DFT results

formula & symmetry & measured & theory & E_form [eV per atom] \\
\hline
MgTiO3 & C2/m & MgTiO3 (R-3): formation enthalpy = -3.258 eV/atom (powder, 298 K, quoted from thermochemical tables) & PBEsol & -2.98 \\
ZrPbSc2O6 & R32, No. 155 & - & MACE-MPA-0 (machine-learned potential) & -2.93 \\